Simulation summary

Compound, Space group, System, Functional, Remark, Result, experiment
trigonal ZrCo2P2, #164, [11-20] axis strained uniaxially by +3%, HSE06, -, density of electronic states g(E) within roughly 0.2 eV on either side of the Fermi level 0.421 states/eV per atom; strain-induced change in total energy 8.403 meV per atom; stress along the uniaxial loading direction (positive for tension) 6.750 GPa, -
HfNbSnC, P-3m1, -, PBEsol, -, density of electronic states g(E) within roughly 0.2 eV on either side of the Fermi level 0.359 states/eV per atom; polycrystalline shear modulus in the Voigt-Reuss-Hill approximation 97.68 GPa; Young's modulus E in the Hill approximation 244.2 GPa; elastic modulus C11 275.5 GPa; elastic modulus C12 91.81 GPa; elastic modulus C13 112.7 GPa, -
tetragonal ordered Zr0.5Ti0.5VSi, #99, cell parameters taken from ZrTiTa2Si2, vdW-DF-cx, -, density of electronic states g(E) within roughly 0.2 eV on either side of the Fermi level 0.618 states/eV per atom, -
NiSi2, Fm-3m, -2.25% biaxial strain in the (110) plane, PBEsol, -, density of electronic states g(E) within roughly 0.2 eV on either side of the Fermi level 0.296 states/eV per atom; Fermi-surface average of v_F 6.305 10⁵ m/s; directionally averaged bare plasma frequency 5.532 eV; direction-averaged ρλ 12.64 10⁻¹⁶ Ω m²; strain-induced change in total energy 10.73 meV per atom; average of the two in-plane principal stresses (tension taken as positive) -5.798 GPa, unstrained NiSi2 (Fm-3m): plasma energy = 4.6 eV
trigonal VMoSi2C4, #156, cell parameters taken from WMoSi2C4, HSE06, -, density of electronic states g(E) within roughly 0.2 eV on either side of the Fermi level 0.265 states/eV per atom, -
orthorhombic Si2Ge3C, #44, -0.5% biaxial strain parallel to (001), SCAN, -, density of electronic states g(E) within roughly 0.2 eV on either side of the Fermi level 0.028 states/eV per atom, -
W2MoPt, P4/mmm, -, r2SCAN, -, density of electronic states g(E) within roughly 0.2 eV on either side of the Fermi level 0.720 states/eV per atom; Fermi-surface average of v_F 6.442 10⁵ m/s; polycrystalline shear modulus in the Voigt-Reuss-Hill approximation 122.5 GPa; Young's modulus E in the Hill approximation 324.3 GPa; elastic modulus C11 390.2 GPa; elastic modulus C12 267.2 GPa, -
trigonal TaW2Mo2C5, #156, -, PBEsol, -, density of electronic states g(E) within roughly 0.2 eV on either side of the Fermi level 0.279 states/eV per atom; polycrystalline shear modulus in the Voigt-Reuss-Hill approximation 240.1 GPa; Young's modulus E in the Hill approximation 592.5 GPa; elastic modulus C11 638.6 GPa; elastic modulus C12 241.3 GPa; elastic modulus C13 175.5 GPa, -
trigonal Co2GaGe2, #164, -, vdW-DF-cx, -, density of electronic states g(E) within roughly 0.2 eV on either side of the Fermi level 0.331 states/eV per atom, -
MnP-type NiSi, #62, [100] axis strained uniaxially by -1%, HSE12, -, density of electronic states g(E) within roughly 0.2 eV on either side of the Fermi level 0.180 states/eV per atom; strain-induced change in total energy 0.759 meV per atom; stress along the uniaxial loading direction (positive for tension) -1.607 GPa, -
trigonal Hf2TaW2N5, #156, -, HSE06, -, density of electronic states g(E) within roughly 0.2 eV on either side of the Fermi level 0.231 states/eV per atom, -
rhombohedral TiAlO3, #148, -0.5% biaxial strain parallel to (0001), r²SCAN+D3(BJ)-ATM, -, density of electronic states g(E) within roughly 0.2 eV on either side of the Fermi level 0.381 states/eV per atom; spin polarization P close to the Fermi level 100 %; largest single-site spin moment (m_max) 0.725 Bohr magnetons; strain-induced change in total energy 0.662 meV per atom; average of the two in-plane principal stresses (tension taken as positive) -2.320 GPa, -
B11 TiCu, -, -1.5% biaxial strain parallel to (110), optB88-vdW, -, density of electronic states g(E) within roughly 0.2 eV on either side of the Fermi level 0.604 states/eV per atom; Fermi-surface average of v_F 3.869 10⁵ m/s; strain-induced change in total energy 5.457 meV per atom; average of the two in-plane principal stresses (tension taken as positive) -4.097 GPa, -
Mn3Si, Fm-3m, "-3.6% uniaxial strain along [001], other dimensions held", AM05, -, density of electronic states g(E) within roughly 0.2 eV on either side of the Fermi level 1.145 states/eV per atom; Fermi-surface average of v_F 1.750 10⁵ m/s; spin polarization P close to the Fermi level 53.83 %; largest single-site spin moment (m_max) 1.778 Bohr magnetons; strain-induced change in total energy 15.33 meV per atom; stress along the uniaxial loading direction (positive for tension) -12.67 GPa, "unstrained Mn3Si (Heusler type, Fm-3m): ordered moment = 2 μB (for Mn, Mn I site, approximate)"
cubic ScFe, #221, -, r²SCAN+SOC, -, density of electronic states g(E) within roughly 0.2 eV on either side of the Fermi level 1.480 states/eV per atom; largest single-site spin moment (m_max) 2.643 Bohr magnetons; maximum absolute site-resolved orbital moment m_orb 0.062 Bohr magnetons, -
hexagonal HfOsP, #189, -, PBEsol, -, density of electronic states g(E) within roughly 0.2 eV on either side of the Fermi level 0.574 states/eV per atom, -
AgBrCl, P21/m, "+2% uniaxial strain along [010], other dimensions held", r²SCAN+D4, -, density of electronic states g(E) within roughly 0.2 eV on either side of the Fermi level 0.757 states/eV per atom, -
Sr2PdGe, Amm2, on the lattice of Ba2PdGe, SCAN+rVV10, -, density of electronic states g(E) within roughly 0.2 eV on either side of the Fermi level 0.545 states/eV per atom; Fermi-surface average of v_F 3.920 10⁵ m/s, -
hexagonal Y3O, #182, -, PBEsol, -, density of electronic states g(E) within roughly 0.2 eV on either side of the Fermi level 1.258 states/eV per atom, -
CsCl-type PdCu, -, -, r2SCAN, "doubtful: the average over energy may be far from the value at the Fermi level itself, and can even change the other way", density of electronic states g(E) within roughly 0.2 eV on either side of the Fermi level 0.875 states/eV per atom, -
3R-NbSe2, -, [11-20] axis strained uniaxially by -1.5%, optB88-vdW, -, density of electronic states g(E) within roughly 0.2 eV on either side of the Fermi level 0.967 states/eV per atom; Fermi-surface average of v_F 2.225 10⁵ m/s; strain-induced change in total energy 1.981 meV per atom; stress along the uniaxial loading direction (positive for tension) -1.896 GPa, -
1T-TaSe2, -, [11-20] axis strained uniaxially by -0.8%, HSE06+D3(BJ), -, density of electronic states g(E) within roughly 0.2 eV on either side of the Fermi level 0.366 states/eV per atom; Fermi-surface average of v_F 7.269 10⁵ m/s; strain-induced change in total energy 0.693 meV per atom; stress along the uniaxial loading direction (positive for tension) -1.343 GPa, -
rhombohedral Ta2W3Ni, #166, -, rSCAN, -, density of electronic states g(E) within roughly 0.2 eV on either side of the Fermi level 1.225 states/eV per atom, -
trigonal SrMgCu2Cd2, #164, -, r²SCAN+SOC, -, density of electronic states g(E) within roughly 0.2 eV on either side of the Fermi level 0.423 states/eV per atom, -
tetragonal Mg2Pt, #140, -, r2SCAN, doubtful, density of electronic states g(E) within roughly 0.2 eV on either side of the Fermi level 0.209 states/eV per atom, -
orthorhombic ScTaIr2, #65, -, rev-vdW-DF2, -, density of electronic states g(E) within roughly 0.2 eV on either side of the Fermi level 0.748 states/eV per atom; Fermi-surface average of v_F 4.397 10⁵ m/s, -
cubic LaZn4Pd, #216, -, revTPSS, -, density of electronic states g(E) within roughly 0.2 eV on either side of the Fermi level 0.598 states/eV per atom, -
orthorhombic CaZn, #63, -, AM05, -, density of electronic states g(E) within roughly 0.2 eV on either side of the Fermi level 0.808 states/eV per atom; Fermi-surface average of v_F 4.595 10⁵ m/s, -
trigonal Lu3TeS2, #164, -, r2SCAN, -, "density of electronic states g(E) within roughly 0.2 eV on either side of the Fermi level 0.481 states/eV per atom; directionally averaged bare plasma frequency 4.199 eV; bare in-plane plasma frequency ω_p,ab 4.498 eV; c-axis unscreened plasma energy 3.525 eV; direction-averaged ρλ 16.44 10⁻¹⁶ Ω m²; basal-plane ρλ 15.02 10⁻¹⁶ Ω m²", -
RhPt5, Cmmm, +3% biaxial strain in the (010) plane, TPSS, -, density of electronic states g(E) within roughly 0.2 eV on either side of the Fermi level 1.880 states/eV per atom, -
Co2N, Pnnm, +1.6% biaxial strain in the (001) plane, HSE06, -, density of electronic states g(E) within roughly 0.2 eV on either side of the Fermi level 0.428 states/eV per atom; strain-induced change in total energy 6.056 meV per atom; average of the two in-plane principal stresses (tension taken as positive) 6.589 GPa, -
tetragonal VCrNi8, #83, "+2.4% equibiaxial strain in (001), other strain components zero", HSE06, -, density of electronic states g(E) within roughly 0.2 eV on either side of the Fermi level 0.555 states/eV per atom; strain-induced change in total energy 16.88 meV per atom; average of the two in-plane principal stresses (tension taken as positive) 10.05 GPa, -